Simulation summary

Within vdW-DF3-opt2, BaSn5 in P6/mmm, hexagonal is found to have a cell parameter a of 5.414 angstrom and a c-axis lattice parameter of 7.070 angstrom. Experimentally, BaSn5 (P6/mmm) has a = 5.368, c = 7.097 Å (hexagonal, AlB2-derived variant, 300 K, powder x-ray diffraction with Si internal standard).
Within DD-r2SCANH with spin-orbit coupling, double perovskite barium magnesium tungstate in Fm-3m, cubic (on the r2SCAN structure) is found to have a calculated E_gap of 5.24 eV.
Within HSE, Li2PbGeS4 in I-42m (on the r2SCAN structure) is found to have a calculated E_gap of 3.07 eV. When it is measured, the band gap is 2.41 eV (tetragonal).
rutile iridium oxide was studied in HSE06, corrected for spin-orbit coupling, where its heat of formation equals -0.82 eV per atom. In the lab, IrO2 (P42/mnm) shows a formation enthalpy of -241.5 kJ/mol (298 K).
CsCl-type cesium iodide in Pm-3m, cubic was studied in PET-MAD, harmonic, on a structure that the potential relaxed and DFT didn't, where its long-wavelength transverse optical (TO) phonon frequency equals 58.7 1/cm. In the lab, it shows a zone-centre TO phonon of 62 cm⁻¹ (infrared reflectivity oscillator fit).
Within BEEF-vdW, tetragonal barium tungstate (remark: without LO-TO splitting) is found to have a highest Γ-point phonon frequency of 903 1/cm. When it is measured, the highest zone-centre phonon is 926 cm⁻¹ (scheelite, single crystal, 300 K, Raman scattering).
Within GGA-PBEsol, bismuth selenoiodide (BiSeI) in Pnma, orthorhombic is found to have a cell parameter a of 8.628 angstrom, a lattice constant b of 4.185 angstrom and a c-axis lattice parameter of 10.638 angstrom. In experiments on it, a = 8.707, b = 4.22, c = 10.584 Å (on the paper's own axes).
α-GeSe in Pnma was studied in B3LYP (remark: it relaxed far from the starting structure), where its cell volume per atom equals 30.3 Å^3/atom. Experiment gives GeSe (Pnma) a volume of 22.91 Å³/atom (diffraction).
SrCrO4 in P21/c was studied in PBE+U, where its heat of formation equals -2.49 eV per atom. In experiments on it, the formation enthalpy is -1435 kJ/mol (monoclinic).
Within r2SCAN+D4, BGSe (BaGa4Se7) in Pc, monoclinic is found to have a cell volume per atom of 26.4 Å^3/atom. In the lab, it shows a volume of 26.01 Å³/atom (93 K, diffraction).
Within PBE0, antifluorite sodium selenide is found to have a cell parameter a of 6.794 angstrom. Experiment gives it a = 6.823 Å (antifluorite).
In4(P2S6)3 in P21/c, monoclinic was studied in PBE+D3, where its heat of formation equals -0.40 eV per atom.